Computed values

| Crystal | Space group | System | Method | Remark | Result | lab value |
|---|---|---|---|---|---|---|
| BaGa3In | I4mm | - | HSE | - | formation energy per atom -0.45 eV per atom | - |
| rhombohedral HgSnAsSb | #160 | - | BEEF-vdW | - | density of states within about 0.2 eV of the Fermi energy 0.127 states/eV per atom | - |
| cubic SrSiO3 | #221 | [110] axis strained by +3%, remaining dimensions unchanged | MACE-MPA-0+D3(BJ) (machine-learned potential) | - | strain energy per atom 12.21 meV atom⁻¹; axial stress under uniaxial loading (tensile positive) 12.66 GPa | - |
| LaScGe2O7 | C2 | - | GGA-PBEsol | - | electron effective mass m* 0.49 m_0 | - |
| tetragonal CaFeRuGe2 | #119 | - | r2SCAN+rVV10 | - | calculated VBM–CBM gap 0.00 eV | - |
| rhombohedral Pb4SnTe5 | #166 | -3% isotropic strain within the (0001) plane | rev-vdW-DF2 | - | volume per atom 34.3 Å³/atom | - |
| trigonal RbSnAs | #156 | - | r²SCAN | - | electron effective mass m* 0.12 m_0 | - |
| cubic ScTiRuFe | #216 | at the lattice parameters of ScZrRuFe | r²SCAN | doubtful | average nearest-neighbor distance 2.753 angstrom; average of the 8 shortest interatomic distances from the Ti site 2.753 angstrom | - |
| InNiF6 | R-3 | -1.5% uniaxial strain along [0001] | N12 | - | density of states within about 0.2 eV of the Fermi energy 0.517 states/eV per atom; DOS spin polarization near E_F 100 %; highest spin magnetic moment among all atomic sites 0.790 μB | - |
| tetragonal MgSn8 | #139 | at the lattice parameters of MgIn8 | HSE12s | doubtful | density of states within about 0.2 eV of the Fermi energy 0.501 states/eV per atom | - |
| chalcopyrite BeGeP2 | - | - | AFQMC | - | cohesive energy 3.997 eV per atom | - |
| tetragonal SnGeP2 | #122 | - | GGA-PBEsol | - | volume per atom 21.6 Å³/atom | - |
| monoclinic AlTe | #12 | - | rVV10 | - | volume per atom 32.0 Å³/atom | - |
| tetragonal Rb2HgO2 | #139 | -1% isotropic strain within the (110) plane | GGA-PBEsol | without LO-TO splitting | highest optical phonon frequency at Γ 622 1/cm | - |
| trigonal CdBr2 | #156 | - | DD-RSH-CAM | - | calculated VBM–CBM gap 5.29 eV | CdBr2 (R-3m): band gap = 4.5 eV |
| monoclinic Ga2SeS | #8 | - | PBEsol on HSE06 bands+SOC | - | spherically averaged electron mobility μ_n (300 K) 188.9 cm²/(V s); directionally averaged hole mobility at 300 K 102.6 cm²/(V s) | Ga2SeS (alloy, P63/mmc): electron mobility = 80 cm²/(V s) (1.5e+12 carriers per cm³, 295 K, Hall mobility, Hall effect) |
| tetragonal Sr4CoAu | #123 | - | PBEsol+DMFT | - | largest lasting magnetic moment of any d shell in the paramagnetic regime 0.676 μB; maximum short-time (τ = 0) d-shell moment 1.262 μB; quasiparticle mass enhancement 1.889 | - |
| tetragonal AuAg3 | #139 | -3% isotropic strain within the (001) plane | GGA-PBEsol | - | density of states within about 0.2 eV of the Fermi energy 0.253 states/eV per atom; mean Fermi velocity ⟨v_F⟩ 13.11 10⁵ m/s; strain energy per atom 12.02 meV atom⁻¹; average in-plane stress (tensile positive) -4.062 GPa | - |
| Hf3ZnAl2 | P4/mmm | - | HSE | - | volume per atom 18.5 Å³/atom | - |
| triclinic BiTaO4 | #2 | - | WC | - | volume per atom 13.4 Å³/atom | BiTaO4 (Pnna): volume = 13.72 Å³/atom (diffraction) |
| rhombohedral Hf2VC2 | #166 | - | MS1 | - | density of states within about 0.2 eV of the Fermi energy 0.601 states/eV per atom | - |
| trigonal Sc2C | #164 | - | r²SCAN | - | volume per atom 18.0 Å³/atom | - |
| rhombohedral BaSr2Tl3Sn3H3 | #146 | - | GGA-PBEsol | - | elastic constant C44 24.42 GPa; VRH Poisson's ratio 0.235; polycrystalline P-wave velocity 3.071 km/s; speed of sound (shear waves, polycrystal) 1.809 km/s; elastic Debye temperature θ_D 204.0 K | - |
| TaNb2W3 | P4/mmm | - | GGA-PBEsol | - | volume per atom 16.5 Å³/atom | - |